DFT results

| Crystal | Space group | measured | Theory | Result |
|---|---|---|---|---|
| YbP | Fm-3m | a = 5.551 Å (diffraction) | LAK | length of lattice vector a 5.657 Å |
| perovskite KZnF3 | Pm-3m | a = 4.056 Å (cubic perovskite) | BLYP | length of lattice vector a 4.162 Å |
| HgIn2S4 thiospinel | - | a = 10.812 Å (spinel) | revPBE+D3 | length of lattice vector a 10.881 Å |
| β-K2SO4 | - | a = 5.77 Å (oP28, on the paper's own axes) | PBE0 | length of lattice vector a 7.519 Å; cell parameter along the b axis 5.821 Å; c-axis length 10.165 Å |
| W5Si3-type V5Si3 | - | a = 9.41, c = 4.747 Å (W5Si3 type) | r2SCAN | length of lattice vector a 9.351 Å; c-axis length 4.697 Å |
| NZP-type RbTi2(PO4)3 | - | a = 8.35, c = 23.43 Å (rhombohedral) | LAK | length of lattice vector a 8.350 Å; c-axis length 23.684 Å |
| CaZn2P2 | P-3m1 | a = 4.038, c = 6.836 Å (CaAl2Si2 type, X-ray diffraction) | r2SCAN0 | length of lattice vector a 4.022 Å; c-axis length 6.815 Å |
| Na | Im-3m | a = 4.29 Å (bcc, 298 K) | r2SCAN | length of lattice vector a 4.224 Å |
| CoGa3 | P42/mnm | a = 6.26, c = 6.48 Å (CoGa3 type, tP16) | optB86b-vdW | length of lattice vector a 6.224 Å; c-axis length 6.430 Å |
| UB2 | P6/mmm | a = 3.136, c = 3.988 Å (AlB2 type) | PBEsol | length of lattice vector a 3.054 Å; c-axis length 3.986 Å |
| α-TiAu | - | a = 3.335, c = 6.028 Å | r2SCAN+rVV10 | length of lattice vector a 3.313 Å; c-axis length 6.060 Å |
| B1 LiBr | - | a = 5.501 Å (NaCl structure, 299 K) | r2SCAN+D3 | length of lattice vector a 5.421 Å |
| pyrite-type OsTe2 | - | a = 6.37 Å (C2 (pyrite type)) | vdW-DF-cx | length of lattice vector a 6.415 Å |
| α-Bi | - | a = 4.55, c = 11.85 Å (R-3m) | vdW-DF3-opt2 | length of lattice vector a 4.566 Å; c-axis length 11.836 Å |
| wurtzite CuH | - | a = 2.89, c = 4.61 Å (wurtzite, X-ray and neutron diffraction) | rev-vdW-DF2 | length of lattice vector a 2.848 Å; c-axis length 4.574 Å |
| danburite (CaSi2B2O8) | - | a = 8.038, b = 8.752, c = 7.73 Å (danburite (orthorhombic Pnam), 300 K, Pnam setting, X-ray diffraction, on the paper's own axes) | r2SCAN0 | length of lattice vector a 8.003 Å; cell parameter along the b axis 7.698 Å; c-axis length 8.730 Å |